Computed values

Measurements on PbS0.5Se0.5 (alloy, Fm-3m) find a band gap of 0.33 eV (300 K). At the DFT-HSE06 level, ordered PbS₀.₅Se₀.₅ (R3̄m) shows a calculated Eg of 0.7 eV. According to DFT-PBEsol, BaPbTe2 (R3m) has a calculated Eg of 1.3 eV. According to DFT-HSE06, In2GaAl2As5 (I-4m2) has a calculated Eg of 1.4 eV. According to DFT-r2SCAN, PbP (R3m) has a calculated Eg of 0.0 eV.